formula  symmetry  theory  remark  result  lab value
cesium copper zirconium selenide (CsCuZrSe<sub>3</sub>)  Cmcm  GGA-PBE  -  atomic volume 27.5 Å^3/atom  volume = 26.32 Å³/atom (153 K, diffraction)
calcium cadmium manganese telluride (CaCd<sub>2</sub>MnTe<sub>4</sub>)  Pmn2<sub>1</sub>  r²SCAN+rVV10  -  maximum magnetic moment on an individual atom 4.37 μ_B; magnetisation μ<sub>0M</sub> 0.00 T; energy advantage of parallel spin alignment over the best alternative arrangement -4 meV per magnetic atom  -
rubidium calcium yttrium fluoride (RbCaYF<sub>6</sub>)  F-43m  HSE  -  calculated minimum direct band gap 8.99 eV  -
half-Heusler lithium zinc arsenide  -  GGA-PBE  -  formation enthalpy -0.53 eV atom⁻¹  -
cesium thallium nickel oxide (Cs<sub>2</sub>TlNiO<sub>4</sub>)  Cmc2<sub>1</sub>  r²SCAN+U  -  atomic volume 21.2 Å^3/atom  -
BiCdO2I  C2/m  r²SCAN+rVV10  -  atomic volume 20.9 Å^3/atom  -
nickel osmium fluoride (NiOsF<sub>6</sub>)  R-3  r²SCAN+U  -  formation enthalpy -2.03 eV atom⁻¹  -
lithium nickel iron oxide (LiNiFeO<sub>4</sub>)  P2/m  r²SCAN  -  formation enthalpy -1.47 eV atom⁻¹  -
chalcopyrite CuBSe<sub>2</sub>  -  HSEsol  -  atomic volume 16.5 Å^3/atom  -
ErOs2Si2  I4/mmm  GGA-PBE  -  ρ 12.02 g/cm³; energy relative to competing phases -88 meV atom⁻¹; density of states at the Fermi level 0.55 per eV per atom  -
MgIn2S4  I-4  r²SCAN  -  atomic volume 25.6 Å^3/atom  MgIn2S4 (Fd-3m): volume = 21.80 Å³/atom (diffraction)
LiMnOF<sub>2</sub>  Cc  r²SCAN  -  atomic volume 10.1 Å^3/atom  -
BaAgP  P63/mmc  r²SCAN+rVV10  -  elastic shear modulus 37 GPa; E 93 GPa  -
copper iron oxide (CuFe<sub>3</sub>O<sub>6</sub>)  R-3  r²SCAN  -  ρ 5.54 g/cm³; energy relative to competing phases 16 meV atom⁻¹; atomization energy per atom 4.90 eV atom⁻¹  -
Ba3(BO3)2  R-3c  HSE  -  calculated minimum direct band gap 6.08 eV  -
yttrium rhodium silicide (YRh<sub>2</sub>Si<sub>2</sub>)  I4/mmm  derived from the RPA on formation and cohesion (on PBEsol's orbitals)  -  gravimetric heat of formation (RPA, exothermic positive) 1.527 kJ/g  -
lutetium magnesium tantalum oxide (LuMg<sub>2</sub>TaO<sub>6</sub>)  R3  HSE  -  formation enthalpy -3.08 eV atom⁻¹  -
scandium nickel iridium boride (Sc<sub>2</sub>NiIr<sub>5</sub>B)  I4mm  r²SCAN  -  total magnetic moment per atom 0.09 μB per atom  -
MnF<sub>2</sub>·2H<sub>2</sub>O  Imm2  r²SCAN+rVV10  -  atomic volume 8.3 Å^3/atom  -
ZrSnF6  P2/c  r²SCAN+rVV10  -  ρ 5.01 g/cm³; energy relative to competing phases -6 meV atom⁻¹; atomization energy per atom 5.32 eV atom⁻¹  ZrSnF6 (phase not stated): density = 4.21 g/cm³ (298 K)
LiNbO3-type lead nickelate  -  GGA-PBE  -  formation enthalpy -0.79 eV atom⁻¹  -
cerium rhodium germanide (CeRhGe)  Pnma  r²SCAN  -  maximum magnetic moment on an individual atom 0.80 μ_B; magnetisation μ<sub>0M</sub> 0.00 T; Fermi-level spin polarization magnitude 0.0 %; energy advantage of parallel spin alignment over the best alternative arrangement -9 meV per magnetic atom  -
NaSnP  P63mc  HSE  -  formation enthalpy -0.34 eV atom⁻¹  -
cadmium chromium fluoride (CdCrF<sub>4</sub>)  P2<sub>1</sub>/c  r²SCAN+U  the magnetic order is undecided  total magnetic moment per atom 0.67 μB per atom  -